Computed values

crystal  symmetry  system  method  result  expt.
monoclinic BeGa2O4  P2_1/m, No. 11  under biaxial strain of +3.6% in the (001) plane, other dimensions fixed  DFT-PBE  lowest optical phonon frequency at Γ (imaginary shown as negative) 83.09 cm⁻¹  -
rhombohedral ZnGeCl6  R-3, No. 148  -  DFT-PBE  lowest optical phonon frequency at Γ (imaginary shown as negative) 29.34 cm⁻¹; average ε∞ 4.737; zero-frequency electronic refractive index (directional average) 2.176  -
MgCd5Se3Te3  P3m1  -  PET-OMAD-S (machine-learned potential)  lowest optical phonon frequency at Γ (imaginary shown as negative) 17.59 cm⁻¹  -
trigonal Ga4TeSe3  P3m1, No. 156  -  SevenNet-0+D3(BJ) (machine-learned potential)  lowest optical phonon frequency at Γ (imaginary shown as negative) 18.71 cm⁻¹  -
BaCa2PbO  P4/mmm  -  SevenNet-0 (machine-learned potential)  lowest optical phonon frequency at Γ (imaginary shown as negative) 25.43 cm⁻¹  -
beta-silicon nitride  P6_3/m, No. 176  [1-100] axis strained by -3%, remaining dimensions unchanged  DFT-PBE  lowest optical phonon frequency at Γ (imaginary shown as negative) 161.9 cm⁻¹  -
tetragonal K2NiO2  I4/mmm, No. 139  under biaxial strain of -3.6% in the (001) plane, other dimensions fixed  SevenNet-l3i5 (machine-learned potential)  lowest optical phonon frequency at Γ (imaginary shown as negative) 90.04 cm⁻¹  -
Ir2Pd2Si3Ge  Pm  -  PET-OMat-S (machine-learned potential)  lowest optical phonon frequency at Γ (imaginary shown as negative) 83.32 cm⁻¹  -
monoclinic VTi3Si4  Pm, No. 6  -  PET-MAD-S 1.6 (machine-learned potential)  lowest optical phonon frequency at Γ (imaginary shown as negative) 170.0 cm⁻¹  -
hexagonal lithium scandate (LiScO2)  P-6m2, No. 187  -  rigid-ion Morse (force field)  lowest optical phonon frequency at Γ (imaginary shown as negative) 288.0 cm⁻¹  -
ceria (cerium dioxide)  Fm-3m, No. 225  +1% (111) biaxial strain  DFT-PBEsol  lowest optical phonon frequency at Γ (imaginary shown as negative) 268.9 cm⁻¹; average ε∞ 7.846; zero-frequency electronic refractive index (directional average) 2.801; Δn (ne − no) 0.045  unstrained CeO2 (Fm-3m): electronic permittivity 5.31 (single crystal, transmissivity and reflectivity), refractive index 2.4
tetragonal GeBi2Te4  I-4m2, No. 119  -  SevenNet-0 (machine-learned potential)  lowest optical phonon frequency at Γ (imaginary shown as negative) -60.54 cm⁻¹  -
cubic STO  -  under biaxial strain of +3% in the (001) plane, other dimensions fixed  DFT-PBEsol  lowest optical phonon frequency at Γ (imaginary shown as negative) -230.3 cm⁻¹; average ε∞ 6.499  unstrained SrTiO3 (Pm-3m): electronic permittivity 6.1 (from refractive index squared)
Bi2Te2S  -  sheet, +2.4% uniaxial strain along a shortest lattice vector  PET-OMat-S (machine-learned potential)  lowest optical phonon frequency at Γ (imaginary shown as negative) 32.99 cm⁻¹  -
hcp ruthenium metal  -  -  SevenNet-0 (machine-learned potential)  lowest optical phonon frequency at Γ (imaginary shown as negative) 32.81 cm⁻¹  -
YScAlN3  I4mm  -  MACE-MPA-0 (machine-learned potential)  lowest optical phonon frequency at Γ (imaginary shown as negative) -292.2 cm⁻¹  -